Computed values

| Compound | Space group | System | observed | Functional | Remark | Result |
|---|---|---|---|---|---|---|
| CsCl-type TiCo | - | - | - | r2SCAN meta-GGA | doubtful | N(E) within ~0.2 eV of E_F 1.394 states/eV per atom; avg. Fermi velocity v_F 3.174 10⁵ m/s |
| KSnAsCl2 | P-6m2 | - | - | DFT-LDA | - | N(E) within ~0.2 eV of E_F 0.963 states/eV per atom |
| NbSiC2 | P3m1 | - | - | LDA (VWN) | - | N(E) within ~0.2 eV of E_F 0.393 states/eV per atom |
| TaMo2 | I4/mmm | - | - | r2SCAN meta-GGA | - | N(E) within ~0.2 eV of E_F 0.401 states/eV per atom |
| hcp metallic silver | P6_3/mmc | started as hcp | Ag (Fm-3m): shear modulus 30.3 GPa (293 K, isotropic aggregate), Young's modulus 81 GPa, Poisson's ratio 0.37 (polycrystal, 295 K) | GGA-PBEsol | - | N(E) within ~0.2 eV of E_F 0.280 states/eV per atom; avg. Fermi velocity v_F 13.39 10⁵ m/s; G_VRH 35.90 GPa; E_Hill 97.86 GPa; E − E_fcc 4.54 meV per atom; Hill-averaged Poisson ratio 0.363 |
| AuAg | P-6m2 | - | - | LAK | doubtful | N(E) within ~0.2 eV of E_F 0.276 states/eV per atom |
| Sn3SiGe4 | P-43m | +1.6% biaxial strain in the (001) plane, other dimensions held | - | GGA-PBEsol | - | N(E) within ~0.2 eV of E_F 0.056 states/eV per atom |
| ordered NbW0.5Mo0.5 | Pmm2 | - | - | GGA-PBEsol | - | N(E) within ~0.2 eV of E_F 0.601 states/eV per atom |
| GeGa2Se4 | R-3m | - | - | DFT-LDA | - | N(E) within ~0.2 eV of E_F 0.180 states/eV per atom |
| Ni | Im-3m | - | Ni (Fm-3m): ordered moment 0.62 μB (for Ni, neutron scattering) | GGA-PBEsol | - | N(E) within ~0.2 eV of E_F 1.685 states/eV per atom; avg. Fermi velocity v_F 2.679 10⁵ m/s; spin polarization around the Fermi energy -57.34 %; maximum site-projected spin moment 0.549 Bohr magnetons |
| Lu | P63/mmc | - | - | WC | - | N(E) within ~0.2 eV of E_F 1.645 states/eV per atom; avg. Fermi velocity v_F 3.028 10⁵ m/s |
| FeWS3Se | P3m1 | at 0.5 GPa | - | rev-vdW-DF2 | - | N(E) within ~0.2 eV of E_F 0.511 states/eV per atom; spin polarization around the Fermi energy -43.94 %; maximum site-projected spin moment 1.516 Bohr magnetons |
| CoPdSi2 | P21 | - | - | GGA-PBEsol | - | N(E) within ~0.2 eV of E_F 0.424 states/eV per atom |
| Ga4N3Sb | P3m1 | at 1 GPa | - | rev-vdW-DF2 | - | N(E) within ~0.2 eV of E_F 0.141 states/eV per atom |
| NaAg | Fd-3m | - | - | GGA-PBE | - | N(E) within ~0.2 eV of E_F 0.301 states/eV per atom; avg. Fermi velocity v_F 9.091 10⁵ m/s; free-carrier plasma energy averaged over all directions 5.840 eV; orientationally averaged ρλ figure of merit 14.43 10⁻¹⁶ Ω m² |
| TiNiCuAl | P4mm | - | - | DFT-LDA | - | N(E) within ~0.2 eV of E_F 0.926 states/eV per atom; avg. Fermi velocity v_F 3.298 10⁵ m/s; maximum site-projected spin moment 0.000 Bohr magnetons |